{"formula": "Al₂CS(112) slab", "sg": "I-42d", "xc": "DFT (r2SCAN)", "remark": "may be polar", "surface energy [J m⁻²]": 2.2}
{"formula": "Ag8RuV7F48", "sg": "R-3", "xc": "DFT (r2SCAN)", "remark": "the magnetic order is undecided", "net magnetic moment μ [Bohr magnetons per atom]": 0.0}
{"formula": "CaAsS₃", "sg": "P2₁/c", "xc": "hybrid DFT (HSE06)", "computed E_g [eV]": 3.1}
{"formula": "AgCd₃InS₅", "sg": "P1", "xc": "G0W0@r²SCAN", "computed G0W0 band gap [eV]": 1.96}
{"formula": "HfB", "sg": "Cmcm", "xc": "r²SCAN+rVV10", "net magnetic moment μ [Bohr magnetons per atom]": 0.0}
{"formula": "24R-SiC", "sg": "R3m", "xc": "hybrid DFT (HSE06)", "computed E_g [eV]": 2.6, "experiment": "band gap 2.73 eV (24-layer polytype, optical)"}
{"formula": "LiGaMo₂O₈(10-1) slab", "sg": "P-1", "xc": "band alignment (HSE06, as a correction to r²SCAN+rVV10)", "remark": "about 0.5 eV less on a face of like energy", "HSE06 min(CBO, VBO) vs. CdTe [eV]": -0.25, "HSE06 conduction band offset relative to CdTe for the most stable surface [eV]": -0.25}
{"formula": "Fe₃TiO₈", "sg": "Immm", "xc": "DFT (r2SCAN)", "site magnetic moment (max.) [μB]": 3.10, "saturation magnetization [T]": 0.00, "E(lowest non-FM order) − E(FM) [meV per magnetic atom]": -121}
{"formula": "Ca2Pt7GaP3", "sg": "I-4m2", "case": "(114) surface", "xc": "DFT (r2SCAN)", "E_vac − E_F [eV]": 4.6}
{"formula": "inverse perovskite Nd₃InN(100) slab", "xc": "DFT (r2SCAN)", "surface energy [J m⁻²]": 1.0}
{"formula": "Y₂MgIr₂", "sg": "P4/mbm", "xc": "DFT (r2SCAN)", "ΔH_f [eV/atom]": -0.7}
{"formula": "Ag₈V₇TcF₄₈", "sg": "P-1", "xc": "DFT (r2SCAN)", "theoretical density [g/cc]": 4.13, "formation energy ΔE_cp relative to the most competing phases [meV/atom]": 1, "cohesive energy E_c [eV/atom]": 4.12}
{"formula": "Ga₂AlAsTe₃(20-1) slab", "sg": "Cm", "xc": "r²SCAN+rVV10", "remark": "may be polar", "surface energy [J m⁻²]": 0.6}
{"formula": "Li₂CuGe₂(01-15) slab", "sg": "R-3m", "xc": "DFT (r2SCAN)", "E_vac − E_F [eV]": 3.8}
{"formula": "NbTc2Ge", "sg": "Fm-3m", "xc": "DFT (r2SCAN)", "G-modulus [GPa]": 98, "elastic modulus (E) [GPa]": 261}
{"formula": "La₂TiPd₉", "sg": "P4/mmm", "xc": "DFT (r2SCAN)", "net magnetic moment μ [Bohr magnetons per atom]": 0.0}
{"formula": "CoAs(10-10) slab", "sg": "P6₃/mmc", "xc": "DFT (r2SCAN)", "E_vac − E_F [eV]": 5.1}
{"formula": "CuIn2Ga2Sb2PTe2", "sg": "I-4m2", "case": "(001) surface", "xc": "r²SCAN+rVV10", "surface energy [J m⁻²]": 0.4}
{"formula": "NbCu₃", "sg": "Pmmn", "xc": "DFT (r2SCAN)", "net magnetic moment μ [Bohr magnetons per atom]": 0.0}
{"formula": "Nb₁₂InSn₃(011) slab", "sg": "Pmmm", "xc": "DFT (PBEsol)", "surface energy [J m⁻²]": 2.1}
{"formula": "In₄SiS₄", "sg": "Pa-3", "xc": "DFT (r2SCAN)", "cell volume per atom [Å^3/atom]": 26}
{"formula": "LiNi₂Sn(331) slab", "sg": "Fm-3m", "case": "NM calculation", "xc": "DFT (r2SCAN)", "surface energy [J m⁻²]": 1.2}
{"formula": "Sr₃Ru₄Ge₄(310) slab", "sg": "I-43m", "xc": "DFT (r2SCAN)", "surface energy [J m⁻²]": 1.4}
{"formula": "NiAu2GeO4", "sg": "P2/m", "xc": "r²SCAN+U", "net magnetic moment μ [Bohr magnetons per atom]": 0.0}
{"formula": "BiMg₂VO₆(130) slab", "sg": "Cmcm", "xc": "HSE06, as a correction to r²SCAN", "HSE06 electron affinity [eV]": 2.61, "ionisation energy calculated with HSE06 [eV]": 7.35}
{"formula": "zircon-type TmCrO₄", "xc": "hybrid DFT (HSE06)", "remark": "4f levels left out", "computed E_g^dir [eV]": 2.35}
{"formula": "Pt₂CuSn₄", "sg": "R-3m", "xc": "r²SCAN+rVV10", "theoretical density [g/cc]": 10.48, "formation energy ΔE_cp relative to the most competing phases [meV/atom]": 220, "cohesive energy E_c [eV/atom]": 4.49, "density of states at the Fermi level [per eV per atom]": 0.44}
{"formula": "DyMn2O5", "sg": "Pbam", "xc": "r²SCAN+U", "theoretical density [g/cc]": 6.70, "formation energy ΔE_cp relative to the most competing phases [meV/atom]": -50, "experiment": "density 6.5 g/cm³ (pycnometry)"}
{"formula": "thoreaulite (SnTa₂O₆)", "case": "oxygen vacancy", "xc": "r²SCAN, against HSE06's band edges", "oxygen-vacancy donor ionization energy (E_C − E_D) [eV]": 1.17, "deepest defect level measured from the nearest band edge [eV]": 1.24}
{"formula": "Al₁₅Sn₈NbO₃₂", "sg": "P1", "xc": "DFT (r2SCAN)", "net magnetic moment μ [Bohr magnetons per atom]": 0.0}
{"formula": "MnFe₄Al₃", "sg": "P4/mmm", "xc": "DFT (r2SCAN)", "average energy of a set of vacancies [eV]": 1.41}
{"formula": "Ca₂AlF₇", "sg": "Pnma", "xc": "r²SCAN+rVV10", "net magnetic moment μ [Bohr magnetons per atom]": 0.0}